Simulation summary

When Ni2Cu7 (Immm) is calculated with HISS, the theoretical VBM–CBM gap is 0.00 eV.

When tetragonal Ge3 In1 Ir4 Y2 (P-4m2) is calculated with HSEsol, the theoretical VBM–CBM gap is 0.00 eV.

We ran HSEsol on monoclinic Hg1 Mg1 Se2 (Pm) and found that its theoretical VBM–CBM gap is 1.38 eV.

When monoclinic As2 O11 Sr1 Ta2 (Cm) is calculated with r²SCAN, the theoretical VBM–CBM gap is 3.52 eV.

Experimentally, Mg2 S4 Sn1 (orthorhombic, Pnma) has a band gap of 2.05 eV (approximate). When trigonal Mg2 S4 Sn1 (P-3m1) is calculated with LDA, the theoretical VBM–CBM gap is 1.59 eV.

When rhombohedral Ag1 Se1 Te1 Y1 (R-3m) is calculated with r2SCAN0, the theoretical VBM–CBM gap is 3.25 eV.

When Hf5Al2N3 (R-3m) (+1% uniaxial strain along [11-20]) is calculated with HSE, the theoretical VBM–CBM gap is 0.00 eV.

When tetragonal Ni1 Ti2 Zn5 (I4/mmm) is calculated with GGA-PBEsol, the theoretical VBM–CBM gap is 0.00 eV.

We ran GGA-PBEsol on orthorhombic Hf1 Nb2 P1 (Cmcm) (pressurized to 10 GPa) and found that its theoretical VBM–CBM gap is 0.00 eV.

Experiment gives Ca3 Ge1 O1 (Imma) an optical gap of 0.8 eV (from a Tauc plot for a direct gap, at room temperature, by diffuse reflectance, on a pressed powder). We ran HSE on orthorhombic Ca3 Ge1 O1 (Imma) (-1% axial strain in the [100] direction) and found that its theoretical VBM–CBM gap is 0.59 eV.

When trigonal Sn1 Sr2 Te3 (P-3m1) is calculated with HSE, the theoretical VBM–CBM gap is 1.86 eV.

We ran HSE06+D3(BJ) on orthorhombic Br1 F3 Sn1 (Pmmn) and found that its theoretical VBM–CBM gap is 3.51 eV.

When FeCo9Zn2 (P4/mmm) is calculated with r²SCAN, the theoretical VBM–CBM gap is 0.00 eV.

We ran HSE on CoRu5Sn6 (C2/m) (-2.4% biaxial strain in the (001) plane) and found that its theoretical VBM–CBM gap is 0.00 eV.

When Cd2SnGeP3As (Cm) is calculated with HSE, the theoretical VBM–CBM gap is 0.36 eV.

When monoclinic Ag1 Li1 Pb2 S3 (Cm) is calculated with HSE12s+SOC, the theoretical VBM–CBM gap is 1.04 eV.

We ran HSE on Pb3S2Te (C2/m) (Immm order) and found that its theoretical VBM–CBM gap is 0.71 eV.

When NiWO4 (wolframite, P2/c) is measured, the band gap is 2.97 eV. When wolframite nickel tungstate (90° spiral spin structure) is calculated with HSEsol, the theoretical VBM–CBM gap is 3.62 eV.

We ran PBEsol+DMFT on tetragonal Fe2 Ga5 Ti1 (I4/mmm) and found that its theoretical VBM–CBM gap is 0.00 eV.

When orthorhombic Nb3 W3 Zr2 (Immm) is calculated with HSE, the theoretical VBM–CBM gap is 0.00 eV.

We ran HSE12s on tetragonal LaTaO4 (lanthanum tantalate) (I4_1/a) and found that its theoretical VBM–CBM gap is 6.52 eV.

In the lab, unstrained V3Ge (Pm-3n) shows a band gap of 0 eV (a metal, no gap). We ran r²SCAN on A15 V3Ge (+0.5% axial strain in the [110] direction) and found that its theoretical VBM–CBM gap is 0.00 eV.

When Cs2PbHgCl6 (P4/mmm) (P4/mmm order with 67% unlike pairs) is calculated with GGA-PBEsol, the theoretical VBM–CBM gap is 0.54 eV.

When BeCdHgSe3 (P3m1) (on the lattice of BeCdHgS3) is calculated with SCAN, the theoretical VBM–CBM gap is 0.86 eV.